Compound; Symmetry; System; Theory; Remark; Result; experimental value
orthorhombic Ag₃PSe₄; Pmn2₁; (001) plane strained biaxially by -3%; HSE06; doubtful: this method may have relaxed the cell to another structure than the given one; "calculated minimum direct energy gap 1.348 eV; strain energy 9.091 meV per atom; half-trace of the in-plane stress tensor (compression negative) -1.843 GPa"; -
monoclinic H₂TeNF₅; P2₁; -; LDA; -; average volume per atom 10.7 A^3/atom; volume = 12.69 Å³/atom (160 K, diffraction)
monoclinic SnCd₃Se₄; P2/c; -; r2SCAN; -; "D(E) averaged from about 0.4 eV below to about 0.4 eV above EF 0.071 states/eV per atom; relative energy vs. I4/mmm ordering -12.05 meV per atom"; -
trigonal GeBi₂Sb₂S₇; P3̄m1; -; LDA; -; "polycrystalline shear modulus in the Voigt-Reuss-Hill approximation 33.34 GPa; isotropic Young's modulus in the Voigt–Reuss–Hill (VRH) scheme 81.79 GPa; elastic constant C11 115.3 GPa; elastic constant C12 31.13 GPa; elastic constant C13 29.76 GPa; elastic constant C33 59.30 GPa"; -
Gd2O3; P63/mmc; -; HSE06; -; compression modulus 136 GPa; Gd2O3 (C-type cubic, Ia-3): bulk modulus = 118 GPa (Birch-Murnaghan fit with B0' = 13.9, high-pressure XRD)
tetragonal LiIn₅S₄Se₄; P4̄2m; under uniaxial strain of -1% in the [110] direction; r2SCAN; -; "strain energy 0.573 meV per atom; longitudinal stress in uniaxial tension (+) or compression (−) -0.636 GPa"; -
ilmenite cobalt metatitanate; -; -; r2SCAN; not the ground state; magnetic moment per atom 0.00 Bohr magnetons per atom; -
cubic NaGdRuH₆; F4̄3m; -; r2SCAN; -; formation energy from the elements -0.58 eV/atom; -
orthorhombic Cd₂Zn₂SeTe₃; Pmm2; -; PET-OMat-S+D3(BJ) (machine-learned potential); -; compression modulus 46 GPa; -
monoclinic Pt₂CoNiAl₆; Pm; (001) plane strained biaxially by +3%; PBEsol; -; "D(E) averaged from about 0.2 eV below to about 0.2 eV above EF 0.320 states/eV per atom; strain energy 22.26 meV per atom; half-trace of the in-plane stress tensor (compression negative) 7.833 GPa"; -
cubic Mg₂RuH₆; Fm3̄m; under uniaxial strain of +1% in the [111] direction; PBEsol; doubtful: two programs disagree under PBEsol; reciprocal of the direction-averaged inverse hole effective mass 8.208 m0; -
cubic Fr₂TeCl₆; Fm3̄m; (110) plane strained biaxially by +0.8%; CAM-B3LYP; -; calculated energy gap 6.20 eV; -
orthorhombic Mg₂AuInS₄; Fmm2; -; HSE06; -; calculated energy gap 2.20 eV; -
trigonal SrRuTeO₆; P3̄1m; -; LDA; doubtful: it includes the strain energy of another functional's geometry; relative energy vs. P312 ordering 113.1 meV per atom; -
tetragonal Rb₂CdSiTe₄; I4̄2m; -; r2SCAN; -; average electron effective mass 0.40 m0; -
rhombohedral Mn₂Fe₃AlS₈; R3̄m; -; PET-OMat-S (machine-learned potential); -; average volume per atom 16.8 A^3/atom; -
monoclinic Pb₃Hg₂S₂Te₃; Cm; under uniaxial strain of +0.8% in the [010] direction; PBEsol; -; "lattice parameter a 14.90 angstrom; lattice constant b 4.339 angstrom; c-axis lattice parameter 10.29 angstrom; density 8.580 g/cm^3; avg. NN distance rNN 2.834 angstrom; d_min(Te–first shell) 2.750 angstrom"; -
trigonal TaMo₂S₂Se₄; P3m1; -; rev-vdW-DF2; -; average volume per atom 20.6 A^3/atom; -
tetragonal Bi₂RuFeO₆; P4/mmm; at a pressure of 5 GPa; PBEsol; -; "D(E) averaged from about 0.2 eV below to about 0.2 eV above EF 0.467 states/eV per atom; spin polarization near EF -46.41 %; maximum site-projected spin moment 3.270 Bohr magnetons"; -
monoclinic C₃H₆MoN₂O₆; P2₁/m; at a pressure of 1.5 GPa; r2SCAN+rVV10; -; "longest H bond length in the first coordination shell 1.076 angstrom; (V − V0)/V0 -6.002 %"; -
tetragonal NiAg₆; I4/mmm; -; PBEsol; doubtful: the cells may differ in a second way, such as a distortion that only some of them made, so their differences needn't come from the stated change; formation energy from the elements 0.08 eV/atom; -
monoclinic Y₂Co₂CPb₂; C2/m; -; r2SCAN; -; average volume per atom 19.4 A^3/atom; -
monoclinic C₇Br₅N; Pc; -; LDA; doubtful; reciprocal of the direction-averaged inverse hole effective mass 2.351 m0; -
orthorhombic MnCo₄Ga₃; Pmmm; (100) plane strained biaxially by +1.6%; r2SCAN; doubtful; magnetic moment per atom 0.63 Bohr magnetons per atom; -
tetragonal BaCoO₂H; P4/mmm; -; AM05; -; magnetic moment per atom 0.41 Bohr magnetons per atom; -
rhombohedral NaCdI₃; R3̄; (0001) plane strained biaxially by -2%; GLLB-SC; -; reciprocal of the direction-averaged inverse hole effective mass 0.973 m0; -
trigonal TlNiInF₆; P312; -; CHGNet 0.3.0 (machine-learned potential); -; average volume per atom 18.0 A^3/atom; -
trigonal RuRh; P3̄m1; under uniaxial strain of +3% in the [112̄0] direction; LAK; -; D(E) averaged from about 0.2 eV below to about 0.2 eV above EF 1.198 states/eV per atom; -
monoclinic ZnCdHg₄Se₂Te₄; C2; -; r2SCAN+rVV10; -; reciprocal of the direction-averaged inverse hole effective mass 0.656 m0; -
orthorhombic AlGaS₂Te; Imm2; -; r2SCAN; -; relative energy vs. Pmm2 ordering -0.009 meV per atom; -
monoclinic Pb₅Se₅Te; C2/m; -; GFN1-xTB (tight binding); -; compression modulus 64 GPa; -
18R-tin(IV) selenide; -; at a pressure of 2 GPa; rev-vdW-DF2; -; average volume per atom 24.7 A^3/atom; SnSe2 (P-3m1) at ambient pressure: volume = 25.73 Å³/atom (diffraction)